| formula | space group | system | lab value | theory | remark | result |
|---|---|---|---|---|---|---|
| HgCd$_5$Se$_2$Te$_4$ | P3m1 | - | - | Stillinger-Weber (force field) | without LO-TO splitting | top zone-centre optical mode 238 cm-1 |
| InP | - | -1.2% biaxial strain in the (001) plane | unstrained InP (F-43m): volume = 25.27 Å³/atom (diffraction) | PBEsol | - | V/N 25.1 Å³ per atom |